Relaxed structures from a DFT study of Bi on P's site in InP (F-43m)

They can include metastable forms and reference structures, such as a clean host or a free molecule. Learned potentials proposed many of the starting structures, and made any amorphous part.

A periodic cell (BiIn27P26), relaxed in r2SCAN+rVV10 with forces of up to 0.13 eV/Å left:
54
Lattice="-8.8286 0 8.8286 0 8.8286 8.8286 -8.8286 8.8286 0" pbc="T T T"
In -2.947 2.944 0.002
In -5.886 5.885 0.002
In -2.947 0.006 2.94
In -5.881 2.949 2.944
In -8.823 5.884 2.94
In -0.134 3.083 3.077
In -5.747 8.698 3.078
P -4.41 4.416 4.414
P -7.364 7.327 4.446
P -10.331 10.288 4.449
In -5.886 0.006 5.878
In -2.94 2.954 5.884
In -11.77 5.889 5.884
In -5.881 5.891 5.883
In -8.825 8.835 5.892
In -5.886 11.772 5.891
P -7.366 4.446 7.322
P -13.205 10.289 7.321
P -10.298 7.355 7.357
P -4.41 7.354 7.355
P -7.353 10.297 7.361
P -10.296 13.243 7.356
In -5.746 3.086 8.688
In -0.134 8.697 8.693
In -8.824 5.895 8.829
In -2.939 5.89 8.823
In -11.764 8.836 8.829
In -5.881 8.828 8.825
In -8.828 11.776 8.825
P -10.33 4.447 10.287
P -13.208 7.325 10.29
P -7.355 7.357 10.3
Bi -16.181 10.303 10.297
P -10.294 10.298 10.3
P -4.415 10.298 10.3
P -7.354 13.239 10.3
P -13.205 13.275 10.31
P -10.33 16.152 10.31
In -11.769 5.891 11.773
In -5.886 5.894 11.767
In -8.829 8.829 11.773
In -11.764 11.773 11.768
P -10.298 7.354 13.246
P -7.354 10.299 13.239
P -10.297 13.241 13.242
P -13.241 16.183 13.242
P -13.208 10.309 13.274
P -16.171 13.273 13.276
In -8.827 5.89 14.715
In -11.768 8.832 14.714
In -8.825 11.772 14.707
P -10.326 10.31 16.156
P -13.241 13.241 16.187
P -16.172 16.154 16.154

A periodic cell (BiIn27P26, charge +2), relaxed in r2SCAN+rVV10 with forces of up to 0.12 eV/Å left:
54
Lattice="-8.8286 0 8.8286 0 8.8286 8.8286 -8.8286 8.8286 0" pbc="T T T"
In -2.948 5.896 2.958
In -0.144 3.163 3.092
In -5.731 8.695 3.101
P -4.412 4.388 4.41
P -7.366 7.31 4.446
P -10.305 10.269 4.422
In -2.942 2.959 5.885
In -11.769 5.895 5.885
In -5.865 5.894 5.877
In -0.016 5.897 5.891
In -8.809 8.836 5.9
In -5.88 11.77 5.904
P -7.383 4.447 7.314
P -13.234 10.269 7.349
P -4.409 7.344 7.354
P -10.304 7.363 7.351
P -7.348 10.292 7.363
P -10.295 13.217 7.357
In -5.737 3.164 8.678
In -0.15 8.699 8.67
In -8.828 5.922 8.825
In -2.933 5.896 8.807
In -11.757 8.837 8.846
In -5.88 8.83 8.825
In -8.822 11.77 8.832
In -2.957 11.77 8.824
In -5.888 14.706 8.833
P -10.337 4.446 10.271
P -13.211 7.313 10.288
P -7.354 7.355 10.299
Bi -16.182 10.277 10.301
P -10.291 10.293 10.305
P -4.416 10.292 10.294
P -7.354 13.229 10.3
P -13.198 13.275 10.328
P -10.326 16.139 10.31
In -5.881 5.922 11.771
In -8.829 8.831 11.772
In -2.953 8.836 11.751
In -11.753 11.769 11.774
In -5.889 11.769 11.765
In -8.821 14.706 11.766
P -10.299 7.345 13.243
P -7.359 10.292 13.236
P -10.299 13.242 13.244
P -13.233 16.191 13.248
P -13.204 10.307 13.28
P -16.154 13.276 13.285
In -11.768 8.831 14.713
In -5.901 8.835 14.698
In -8.829 11.771 14.695
P -10.333 10.308 16.148
P -13.237 13.242 16.184
P -16.17 16.138 16.155

A periodic cell (BiIn27P26, charge +2, atomic moments summing to 1.3 μB), relaxed in r2SCAN+rVV10 with forces of up to 0.10 eV/Å left:
54
Lattice="-8.8286 0 8.8286 0 8.8286 8.8286 -8.8286 8.8286 0" pbc="T T T"
In -5.891 5.877 0.014
In -8.809 5.876 2.936
In -2.947 5.891 2.957
In -0.192 3.134 3.118
In -5.689 8.696 3.14
P -4.416 4.404 4.409
P -7.366 7.328 4.443
P -10.33 10.264 4.451
In -2.941 2.974 5.884
In -11.767 5.893 5.886
In -5.871 5.888 5.881
In -0.015 5.891 5.887
In -8.814 8.835 5.912
In -2.941 8.803 5.885
In -5.881 11.768 5.919
P -7.389 4.438 7.321
P -13.204 10.264 7.323
P -4.417 7.346 7.364
P -10.3 7.354 7.354
P -7.35 10.295 7.367
P -10.289 13.232 7.364
In -5.708 3.134 8.632
In -0.198 8.7 8.621
In -8.824 5.917 8.831
In -2.936 5.89 8.808
In -11.743 8.836 8.84
In -5.885 8.831 8.831
In -8.819 11.769 8.834
In -2.977 11.772 8.825
P -10.335 4.439 10.265
P -13.213 7.33 10.285
P -7.353 7.356 10.299
Bi -16.175 10.272 10.31
P -10.287 10.296 10.303
P -4.419 10.295 10.298
P -7.352 13.231 10.301
P -13.209 13.259 10.332
P -10.317 16.159 10.32
In -5.89 5.913 11.766
In -8.823 8.831 11.767
In -2.969 8.836 11.762
In -11.734 11.768 11.775
In -5.886 11.769 11.766
P -10.29 7.348 13.236
P -7.357 10.295 13.232
P -10.295 13.256 13.239
P -13.237 16.177 13.245
P -13.185 10.326 13.297
P -16.153 13.258 13.274
In -5.892 8.836 14.683
In -8.827 11.771 14.676
P -10.352 10.332 16.129
P -13.243 13.256 16.186
P -16.163 16.159 16.162

A periodic cell (BiIn27P26, charge -2), relaxed in r2SCAN+rVV10 with forces of up to 0.20 eV/Å left:
54
Lattice="-8.8286 0 8.8286 0 8.8286 8.8286 -8.8286 8.8286 0" pbc="T T T"
In -5.902 2.977 2.926
In -8.872 5.923 2.95
In -5.037 7.892 3.763
P -4.438 4.446 4.385
P -10.347 10.342 4.41
P -7.484 7.31 4.502
In -2.981 2.988 5.847
In -5.903 0.026 5.881
In -5.964 5.854 5.938
In -8.895 8.853 5.869
P -10.312 7.352 7.338
P -13.247 10.345 7.312
P -7.399 10.34 7.327
P -10.335 13.306 7.319
P -7.369 4.341 7.406
P -4.462 7.39 7.355
In -8.845 5.869 8.806
In -2.964 5.966 8.813
In -11.778 8.857 8.756
In -5.926 8.866 8.806
In -8.859 11.839 8.796
In -17.589 8.924 8.898
In -14.709 11.738 8.883
P -13.126 7.291 10.156
P -10.235 4.327 10.281
P -7.385 7.374 10.273
P -10.326 10.342 10.259
P -4.438 10.32 10.28
P -13.237 13.307 10.26
P -7.377 13.29 10.282
P -10.312 16.217 10.275
Bi -15.695 9.896 10.787
In -11.7 5.836 11.687
In -5.906 5.902 11.749
In -8.851 8.865 11.735
In -11.809 11.826 11.749
In -2.95 8.853 11.753
In -17.597 11.729 11.783
P -10.303 7.386 13.196
P -7.375 10.32 13.22
P -13.28 10.399 13.2
P -10.312 13.233 13.233
P -16.222 13.305 13.248
P -13.26 16.202 13.227
In -8.838 5.966 14.694
In -11.817 8.886 14.671
In -14.734 11.821 14.673
In -8.861 11.766 14.723
In -11.791 14.715 14.697
P -10.293 10.253 16.187
P -13.251 13.227 16.173
P -16.208 16.216 16.178
In -11.76 11.761 17.621
In -14.707 14.747 17.615

A periodic cell (BiIn27P26, charge -1, atomic moments summing to 0.5 μB), relaxed in r2SCAN+rVV10 with forces of up to 0.28 eV/Å left:
54
Lattice="-8.8286 0 8.8286 0 8.8286 8.8286 -8.8286 8.8286 0" pbc="T T T"
In -8.832 11.788 3.019
In -5.31 8.186 3.503
P -4.433 4.435 4.387
P -10.352 10.317 4.431
P -7.455 7.261 4.52
In -8.839 2.953 5.886
In -2.968 2.985 5.861
In -5.913 5.843 5.936
In -8.88 8.838 5.88
P -10.31 7.339 7.342
P -4.441 7.384 7.345
P -13.227 10.32 7.307
P -7.393 10.321 7.331
P -10.323 13.285 7.332
P -7.359 4.37 7.395
In -8.834 5.879 8.818
In -2.949 5.946 8.809
In -17.646 8.842 8.838
In -11.772 8.842 8.772
In -5.915 8.859 8.806
In -14.643 11.796 8.821
In -8.857 11.812 8.798
P -13.122 7.253 10.192
P -10.25 4.359 10.291
P -7.374 7.372 10.282
P -10.324 10.323 10.264
P -4.434 10.316 10.283
P -13.216 13.31 10.283
P -7.378 13.268 10.278
P -10.324 16.197 10.293
Bi -15.83 10.013 10.649
In -11.707 5.834 11.735
In -8.85 8.859 11.741
In -11.788 11.802 11.746
In -5.905 11.797 11.75
In -5.898 5.906 11.757
In -2.959 8.849 11.758
In -8.867 14.722 11.763
P -10.31 7.382 13.213
P -7.373 10.316 13.221
P -10.313 13.231 13.236
P -13.255 16.198 13.232
P -13.194 10.364 13.287
P -16.2 13.308 13.268
In -8.844 5.947 14.706
In -11.752 8.868 14.732
In -5.897 8.852 14.698
In -14.738 11.798 14.695
In -11.789 14.715 14.695
P -10.277 10.296 16.203
P -13.248 13.229 16.169
P -16.188 16.197 16.162
In -11.768 11.778 17.641
In -14.721 14.72 17.617

A periodic cell (BiIn27P26, charge +1, atomic moments summing to 0.7 μB), relaxed in r2SCAN+rVV10 with forces of up to 0.11 eV/Å left:
54
Lattice="-8.8286 0 8.8286 0 8.8286 8.8286 -8.8286 8.8286 0" pbc="T T T"
In -2.944 5.894 2.953
In -0.142 3.136 3.088
In -5.734 8.692 3.094
P -4.412 4.401 4.411
P -7.367 7.318 4.445
P -10.316 10.275 4.433
In -2.94 2.961 5.884
In -11.77 5.889 5.885
In -5.872 5.894 5.879
In -0.009 5.894 5.889
In -8.814 8.834 5.899
In -5.882 11.768 5.9
P -7.378 4.448 7.315
P -13.22 10.276 7.337
P -10.302 7.359 7.352
P -4.411 7.35 7.356
P -7.35 10.296 7.364
P -10.295 13.229 7.359
In -5.739 3.139 8.679
In -0.145 8.695 8.677
In -8.827 5.91 8.826
In -2.935 5.894 8.814
In -11.756 8.834 8.839
In -5.882 8.829 8.827
In -8.823 11.772 8.831
In -2.954 11.768 8.825
In -5.886 14.707 8.831
P -10.336 4.447 10.277
P -13.209 7.319 10.288
P -7.355 7.356 10.299
Bi -16.181 10.284 10.3
P -10.292 10.296 10.303
P -4.416 10.297 10.296
P -7.353 13.235 10.3
P -13.2 13.277 10.322
P -10.327 16.146 10.311
In -5.884 5.911 11.771
In -8.828 8.83 11.772
In -2.954 8.834 11.757
In -11.757 11.768 11.772
In -5.887 11.772 11.768
In -8.823 14.706 11.766
P -10.297 7.351 13.243
P -7.358 10.296 13.237
P -10.299 13.243 13.243
P -13.235 16.187 13.247
P -13.205 10.309 13.278
P -16.159 13.276 13.283
In -11.769 8.828 14.714
In -5.896 8.834 14.699
In -8.829 11.769 14.698
P -10.331 10.309 16.15
P -13.239 13.241 16.185
P -16.17 16.146 16.154

A periodic cell (BiIn64P63, charge +2), relaxed in r2SCAN+rVV10:
128
Lattice="-11.7714 0 11.7714 0 11.7714 11.7714 -11.7714 11.7714 0" pbc="T T T"
In -8.827 5.884 2.944
In -2.974 5.922 2.95
In -5.863 8.804 2.954
In -0.135 3.139 3.081
In -8.678 11.638 3.097
P -4.414 4.406 4.411
P -7.352 7.343 4.419
P -13.26 13.232 4.432
P -10.303 10.25 4.459
In -2.959 2.956 5.901
In -5.884 5.882 5.887
In -0.009 5.923 5.917
In -14.713 8.837 5.885
In -8.817 8.803 5.91
In -2.945 8.831 5.887
In -11.758 11.78 5.895
In -5.857 11.768 5.915
In -8.826 14.714 5.902
P -7.36 4.406 7.356
P -4.414 7.346 7.356
P -10.314 7.357 7.356
P -13.244 10.306 7.355
P -7.353 10.292 7.359
P -16.186 13.229 7.357
P -10.295 13.242 7.366
P -13.24 16.177 7.357
In -5.871 2.956 8.812
In -14.716 5.895 8.826
In -8.821 5.922 8.797
In -2.946 5.882 8.826
In -17.658 8.837 8.83
In -11.772 8.842 8.827
In -5.884 8.831 8.826
In -0.012 8.803 8.803
In -14.709 11.776 8.835
In -8.821 11.772 8.832
In -2.972 11.769 8.799
In -11.769 14.718 8.836
In -8.826 17.66 8.832
P -10.32 4.465 10.252
P -13.251 7.372 10.292
P -7.356 7.355 10.298
P -16.189 10.307 10.3
P -10.3 10.301 10.3
P -4.416 10.292 10.296
P -19.111 13.232 10.282
P -13.241 13.242 10.302
P -7.355 13.244 10.299
P -16.186 16.177 10.303
P -10.297 16.185 10.3
P -13.248 19.113 10.295
In -8.694 3.139 11.633
In -0.15 11.64 11.617
In -11.775 5.923 11.768
In -5.855 5.922 11.762
In -14.717 8.843 11.771
In -8.825 8.841 11.767
In -2.966 8.804 11.759
In -17.65 11.781 11.787
In -11.769 11.777 11.774
In -5.889 11.772 11.764
In -14.708 14.717 11.774
In -8.829 14.717 11.771
In -2.958 14.714 11.768
In -11.773 17.656 11.77
In -8.834 20.596 11.776
P -13.289 4.464 13.224
P -16.187 7.357 13.229
P -10.299 7.368 13.243
P -19.086 10.252 13.241
P -13.243 10.301 13.243
P -7.356 10.301 13.242
Bi -22.071 13.228 13.244
P -16.177 13.242 13.248
P -10.3 13.243 13.243
P -4.422 13.241 13.238
P -13.243 16.185 13.246
P -7.357 16.185 13.24
P -10.3 19.118 13.243
P -13.285 22.022 13.245
P -19.082 16.236 13.262
P -16.185 19.128 13.257
In -8.825 5.924 14.718
In -11.775 8.841 14.718
In -5.883 8.843 14.714
In -14.711 11.772 14.721
In -8.831 11.777 14.711
In -2.95 11.78 14.699
In -17.643 14.714 14.717
In -11.771 14.717 14.714
In -5.892 14.717 14.711
In -14.711 17.659 14.717
In -11.767 20.595 14.709
P -13.244 7.356 16.186
P -16.184 10.293 16.189
P -10.3 10.301 16.186
P -13.244 13.244 16.187
P -7.359 13.241 16.183
P -19.079 13.25 16.237
P -22.052 16.237 16.234
P -16.184 16.19 16.19
P -10.303 16.185 16.185
P -19.12 19.143 16.194
P -13.244 19.128 16.187
P -16.182 22.078 16.186
In -8.831 14.717 17.649
In -8.828 8.843 17.659
In -11.778 11.772 17.653
In -5.891 11.776 17.651
In -14.713 14.722 17.655
In -17.655 17.666 17.66
In -11.774 17.66 17.654
P -13.246 10.292 19.126
P -10.304 13.241 19.12
P -16.186 13.254 19.129
P -19.124 16.19 19.131
P -13.247 16.19 19.127
P -22.057 19.128 19.129
P -16.185 19.136 19.129
P -19.127 22.077 19.131
In -8.843 11.78 20.591
In -17.658 14.722 20.602
In -11.774 14.714 20.583
P -13.293 13.25 22.02
P -22.069 22.021 22.027
P -16.187 16.19 22.068
P -19.127 19.129 22.07
In -17.66 17.659 23.54

A periodic cell (BiIn64P63), relaxed in r2SCAN+rVV10:
128
Lattice="-11.7714 0 11.7714 0 11.7714 11.7714 -11.7714 11.7714 0" pbc="T T T"
In -5.887 2.947 2.946
In -8.826 5.886 2.946
In -2.968 5.912 2.945
In -5.862 8.806 2.946
In -0.138 3.082 3.08
In -8.691 11.636 3.081
P -4.416 4.418 4.418
P -7.355 7.357 4.417
P -10.306 10.257 4.458
P -13.288 13.238 4.46
In -8.826 2.948 5.885
In -2.969 2.948 5.911
In -5.887 5.888 5.886
In -0.002 5.912 5.91
In -14.716 8.829 5.887
In -8.827 8.807 5.91
In -2.943 8.831 5.886
In -11.77 11.777 5.893
In -5.862 11.772 5.91
In -8.833 14.712 5.893
P -7.354 4.418 7.356
P -10.312 7.358 7.357
P -4.414 7.358 7.358
P -13.244 10.299 7.359
P -7.355 10.298 7.358
P -16.186 13.23 7.357
P -10.301 13.243 7.365
P -13.246 16.189 7.359
In -5.86 2.948 8.803
In -14.715 5.887 8.829
In -8.827 5.912 8.804
In -2.943 5.888 8.829
In -17.657 8.829 8.828
In -11.775 8.831 8.83
In -5.886 8.831 8.829
In -0.003 8.806 8.805
In -14.713 11.77 8.831
In -8.826 11.77 8.83
In -2.967 11.772 8.805
In -11.775 14.719 8.83
In -5.888 14.719 8.83
In -8.826 17.657 8.83
P -10.307 4.458 10.256
P -13.244 7.358 10.3
P -7.354 7.358 10.297
P -16.185 10.299 10.3
P -10.3 10.299 10.3
P -4.415 10.297 10.298
P -19.083 13.238 10.254
P -13.243 13.242 10.301
P -7.357 13.243 10.3
P -16.184 16.189 10.297
P -10.3 16.186 10.3
P -13.245 19.128 10.298
In -8.691 3.083 11.633
In -0.138 11.636 11.634
In -11.768 5.894 11.775
In -5.861 5.912 11.769
In -14.713 8.832 11.768
In -8.826 8.83 11.768
In -2.967 8.806 11.769
In -17.651 11.777 11.774
In -11.772 11.773 11.772
In -5.887 11.77 11.769
In -14.714 14.719 11.769
In -8.829 14.716 11.772
In -2.951 14.712 11.776
In -11.775 17.658 11.769
In -5.888 17.657 11.769
In -8.833 20.596 11.775
P -13.287 4.459 13.236
P -16.186 7.358 13.231
P -10.3 7.364 13.243
P -19.085 10.257 13.238
P -13.243 10.299 13.243
P -7.358 10.299 13.244
Bi -22.071 13.245 13.243
P -16.179 13.243 13.243
P -10.3 13.243 13.243
P -4.422 13.242 13.244
P -19.084 16.231 13.249
P -13.243 16.186 13.244
P -7.357 16.186 13.243
P -10.3 19.122 13.244
P -13.287 22.028 13.249
P -16.185 19.129 13.255
In -8.832 5.894 14.711
In -11.775 8.831 14.717
In -5.888 8.831 14.718
In -14.714 11.77 14.717
In -8.83 11.773 14.714
In -2.95 11.776 14.712
In -17.651 14.712 14.71
In -11.772 14.716 14.715
In -14.713 17.657 14.718
In -11.769 20.596 14.711
P -13.246 7.358 16.19
P -16.185 10.297 16.189
P -10.3 10.299 16.186
P -19.086 13.249 16.229
P -13.243 13.243 16.187
P -7.358 13.242 16.186
P -22.065 16.23 16.23
P -16.185 16.186 16.187
P -10.301 16.186 16.187
P -19.128 19.129 16.187
P -13.244 19.128 16.187
P -16.187 22.07 16.187
In -8.826 8.831 17.655
In -11.775 11.77 17.656
In -5.888 11.769 17.655
In -14.714 14.719 17.656
In -17.658 17.659 17.658
In -11.775 17.657 17.656
P -13.246 10.297 19.129
P -10.3 13.242 19.122
P -16.186 13.254 19.129
P -19.128 16.186 19.13
P -13.244 16.186 19.128
P -22.059 19.129 19.129
P -16.186 19.127 19.129
P -19.128 22.07 19.128
In -8.832 11.777 20.593
In -11.768 14.712 20.593
P -13.286 13.25 22.029
P -22.066 22.028 22.028
P -16.187 16.186 22.072
P -19.128 19.128 22.072

A periodic cell (BiIn27P26, charge +1, net moment 1 μB), relaxed in HSE06 with forces of up to 0.10 eV/Å left:
54
Lattice="-8.8286 0 8.8286 0 8.8286 8.8286 -8.8286 8.8286 0" pbc="T T T"
In -5.884 2.945 2.94
In -0.132 3.147 3.079
In -5.74 8.698 3.088
P -4.41 4.407 4.414
P -7.367 7.323 4.438
P -10.302 10.272 4.421
In -2.941 2.958 5.884
In -11.769 5.887 5.884
In -5.88 5.893 5.881
In -8.808 8.83 5.904
In -5.881 11.763 5.905
P -7.388 4.444 7.319
P -4.405 7.347 7.35
P -10.303 7.361 7.352
P -13.234 10.272 7.351
P -7.352 10.296 7.368
P -10.298 13.234 7.356
In -5.749 3.147 8.689
In -0.138 8.702 8.682
In -8.824 5.918 8.829
In -2.936 5.893 8.822
In -11.751 8.831 8.846
In -5.877 8.824 8.821
In -8.825 11.774 8.829
In -2.96 11.763 8.825
In -5.889 14.701 8.834
P -10.332 4.444 10.266
P -13.216 7.324 10.287
P -7.354 7.366 10.3
Bi -16.181 10.263 10.301
P -10.286 10.296 10.303
P -4.422 10.295 10.297
P -7.355 13.232 10.3
P -13.205 13.272 10.332
P -10.32 16.152 10.312
In -11.772 5.892 11.774
In -5.886 5.919 11.769
In -8.833 8.824 11.777
In -2.958 8.831 11.752
In -11.751 11.763 11.773
In -8.821 14.702 11.765
P -10.304 7.346 13.249
P -7.357 10.296 13.23
P -10.298 13.244 13.242
P -13.234 16.19 13.248
P -13.211 10.312 13.273
P -16.15 13.273 13.28
In -8.831 5.893 14.717
In -11.769 8.837 14.714
In -5.902 8.831 14.694
In -8.829 11.763 14.692
P -10.326 10.314 16.156
P -13.239 13.244 16.185
P -16.169 16.15 16.161

A periodic cell (BiIn27P26), relaxed in HSE06:
54
Lattice="-8.8286 0 8.8286 0 8.8286 8.8286 -8.8286 8.8286 0" pbc="T T T"
In -5.886 5.883 0.002
In -5.88 2.949 2.944
In -8.823 5.883 2.939
In -0.124 3.072 3.067
In -5.757 8.707 3.068
P -4.41 4.416 4.415
P -7.364 7.329 4.442
P -10.328 10.289 4.445
In -2.94 2.95 5.884
In -11.77 5.889 5.885
In -5.884 5.89 5.883
In -8.824 8.835 5.891
In -5.887 11.771 5.891
P -7.366 4.443 7.327
P -13.208 10.289 7.324
P -10.297 7.355 7.357
P -4.409 7.354 7.354
P -7.354 10.298 7.362
P -10.298 13.244 7.355
In -5.757 3.073 8.701
In -0.124 8.707 8.702
In -8.823 5.896 8.83
In -2.94 5.89 8.827
In -11.763 8.835 8.829
In -5.88 8.828 8.824
In -8.829 11.778 8.825
In -2.947 11.772 8.831
P -10.326 4.443 10.288
P -13.211 7.328 10.29
P -7.354 7.36 10.3
Bi -16.182 10.302 10.299
P -10.293 10.298 10.3
P -4.415 10.298 10.3
P -7.354 13.238 10.3
P -13.209 13.272 10.311
P -10.326 16.156 10.309
In -11.769 5.89 11.77
In -5.886 5.895 11.767
In -8.83 8.828 11.774
In -2.947 8.834 11.768
In -11.763 11.772 11.767
P -10.299 7.354 13.246
P -7.354 10.299 13.238
P -10.297 13.241 13.243
P -13.24 16.184 13.243
P -13.213 10.31 13.27
P -16.171 13.271 13.272
In -8.825 5.889 14.714
In -11.769 8.835 14.713
In -5.886 8.835 14.706
In -8.823 11.771 14.707
P -10.323 10.31 16.159
P -13.24 13.241 16.186
P -16.173 16.157 16.157

A periodic cell (BiIn27P26, charge -2), relaxed in HSE06:
54
Lattice="-8.8286 0 8.8286 0 8.8286 8.8286 -8.8286 8.8286 0" pbc="T T T"
In -2.948 0.02 2.928
In -5.897 2.971 2.929
In -5.102 7.981 3.712
P -4.433 4.438 4.389
P -10.345 10.341 4.412
P -7.494 7.308 4.505
In -5.899 0.02 5.88
In -2.973 2.983 5.854
In -5.934 5.875 5.908
In -8.897 8.851 5.875
P -10.313 7.353 7.34
P -13.245 10.343 7.312
P -7.389 10.33 7.331
P -10.322 13.289 7.332
P -7.359 4.366 7.391
P -4.452 7.385 7.356
In -8.842 5.87 8.809
In -2.963 5.947 8.813
In -11.775 8.855 8.757
In -5.915 8.859 8.811
In -8.846 11.82 8.807
In -17.614 8.897 8.87
In -14.717 11.744 8.867
P -13.137 7.3 10.154
P -10.254 4.359 10.292
P -7.378 7.371 10.278
P -10.321 10.332 10.267
P -4.429 10.319 10.283
P -13.24 13.294 10.262
P -7.37 13.283 10.286
P -10.316 16.207 10.274
Bi -15.743 9.904 10.74
In -11.737 5.866 11.715
In -8.845 8.858 11.742
In -5.901 5.898 11.754
In -17.615 11.739 11.772
In -11.799 11.822 11.751
In -8.869 14.745 11.775
P -10.301 7.382 13.204
P -7.372 10.318 13.226
P -13.243 10.409 13.236
P -10.311 13.238 13.232
P -16.219 13.293 13.244
P -13.256 16.199 13.229
In -8.839 5.946 14.692
In -11.811 8.863 14.674
In -14.731 11.818 14.682
In -8.854 11.776 14.725
In -11.787 14.714 14.699
P -10.296 10.268 16.185
P -13.252 13.234 16.174
P -16.208 16.207 16.17
In -11.757 11.773 17.629
In -14.708 14.742 17.616

A periodic cell (BiIn27P26, charge -1, net moment 1 μB), relaxed in HSE06:
54
Lattice="-8.8286 0 8.8286 0 8.8286 8.8286 -8.8286 8.8286 0" pbc="T T T"
In -8.835 11.786 2.996
In -5.36 8.266 3.456
P -4.428 4.435 4.395
P -10.341 10.319 4.426
P -7.453 7.282 4.506
In -8.836 2.949 5.889
In -2.964 2.974 5.863
In -5.912 5.864 5.914
In -8.876 8.84 5.883
P -10.308 7.345 7.346
P -4.432 7.377 7.344
P -13.23 10.32 7.315
P -7.384 10.315 7.339
P -10.318 13.277 7.336
P -7.355 4.381 7.383
In -11.764 2.947 8.818
In -8.833 5.877 8.819
In -2.954 5.929 8.819
In -17.654 8.829 8.831
In -11.768 8.843 8.777
In -5.905 8.849 8.809
In -14.663 11.791 8.818
In -8.849 11.805 8.805
P -13.138 7.275 10.196
P -10.264 4.376 10.296
P -7.371 7.369 10.284
P -10.314 10.316 10.271
P -4.428 10.31 10.286
P -13.226 13.289 10.285
P -7.371 13.262 10.284
P -10.32 16.191 10.291
Bi -15.87 10.031 10.613
In -11.733 5.857 11.739
In -11.78 11.8 11.749
In -5.897 5.901 11.758
In -8.846 8.849 11.75
In -2.952 8.845 11.761
In -5.897 11.793 11.757
In -8.858 14.723 11.765
P -10.31 7.374 13.223
P -7.368 10.311 13.226
P -10.307 13.236 13.237
P -13.251 16.194 13.233
P -13.189 10.375 13.291
P -16.197 13.287 13.258
In -8.834 5.929 14.702
In -5.894 8.846 14.704
In -11.758 8.863 14.724
In -14.733 11.796 14.703
In -11.784 14.714 14.701
P -10.278 10.292 16.203
P -13.246 13.232 16.177
P -16.192 16.191 16.165
In -14.718 14.721 17.626

A periodic cell (BiIn27P26, charge +2, net moment 2 μB), relaxed in HSE06:
54
Lattice="-8.8286 0 8.8286 0 8.8286 8.8286 -8.8286 8.8286 0" pbc="T T T"
In -8.806 5.87 2.935
In -2.948 5.891 2.952
In -0.203 3.146 3.127
In -5.682 8.696 3.148
P -4.413 4.408 4.413
P -7.368 7.335 4.436
P -10.323 10.252 4.443
In -2.94 2.97 5.884
In -11.768 5.892 5.886
In -5.875 5.89 5.881
In -0.01 5.89 5.887
In -8.807 8.831 5.92
In -2.942 8.808 5.884
In -5.882 11.764 5.928
P -7.396 4.435 7.323
P -13.211 10.253 7.329
P -4.413 7.345 7.36
P -10.3 7.354 7.354
P -7.351 10.296 7.374
P -10.291 13.235 7.362
In -5.7 3.146 8.62
In -0.209 8.7 8.61
In -8.821 5.923 8.832
In -2.936 5.89 8.814
In -11.735 8.833 8.846
In -5.883 8.827 8.828
In -8.82 11.772 8.834
In -2.985 11.769 8.828
In -5.892 14.699 8.845
P -10.331 4.436 10.257
P -13.219 7.337 10.283
P -7.355 7.364 10.299
Bi -16.169 10.247 10.315
P -10.28 10.296 10.301
P -4.427 10.296 10.297
P -7.352 13.23 10.3
P -13.215 13.252 10.34
P -10.309 16.167 10.325
In -5.892 5.921 11.763
In -8.826 8.828 11.77
In -2.977 8.835 11.757
In -11.725 11.764 11.773
In -5.885 11.773 11.767
P -10.294 7.345 13.24
P -7.355 10.296 13.226
P -10.296 13.259 13.24
P -13.237 16.177 13.244
P -13.187 10.336 13.295
P -16.145 13.252 13.268
In -5.897 8.833 14.675
In -8.825 11.769 14.668
P -10.352 10.342 16.13
P -13.243 13.258 16.186
P -16.16 16.165 16.17

A periodic cell (BiIn27P26, charge +2), relaxed in HSE06 with forces of up to 0.15 eV/Å left:
54
Lattice="-8.8286 0 8.8286 0 8.8286 8.8286 -8.8286 8.8286 0" pbc="T T T"
In -2.948 5.894 2.959
In -0.141 3.184 3.088
In -5.726 8.704 3.105
P -4.412 4.387 4.413
P -7.362 7.314 4.445
P -10.287 10.259 4.405
In -2.94 2.958 5.885
In -11.769 5.892 5.884
In -5.866 5.893 5.879
In -0.016 5.89 5.889
In -8.797 8.83 5.909
In -5.88 11.765 5.912
P -7.39 4.444 7.315
P -10.306 7.367 7.349
P -4.407 7.342 7.355
P -13.249 10.258 7.365
P -7.347 10.294 7.371
P -10.296 13.213 7.359
In -5.738 3.183 8.68
In -0.153 8.705 8.665
In -8.828 5.923 8.825
In -2.934 5.891 8.81
In -5.879 8.823 8.826
In -8.817 11.772 8.837
In -2.966 11.765 8.821
In -5.891 14.71 8.833
In -11.747 8.831 8.857
P -10.338 4.444 10.264
P -13.212 7.316 10.292
P -7.354 7.354 10.299
Bi -16.176 10.27 10.307
P -10.283 10.294 10.306
P -4.423 10.295 10.293
P -7.353 13.239 10.301
P -13.201 13.27 10.336
P -10.328 16.141 10.306
In -2.961 8.83 11.74
In -5.882 5.923 11.772
In -8.829 8.823 11.774
In -11.743 11.764 11.775
In -5.89 11.771 11.763
In -8.82 14.71 11.763
P -10.3 7.342 13.245
P -7.36 10.295 13.23
P -10.299 13.249 13.242
P -13.231 16.195 13.249
P -13.203 10.316 13.281
P -16.147 13.272 13.283
In -11.771 8.827 14.711
In -5.912 8.829 14.69
In -8.832 11.766 14.686
P -10.337 10.313 16.144
P -13.239 13.249 16.184
P -16.177 16.138 16.151
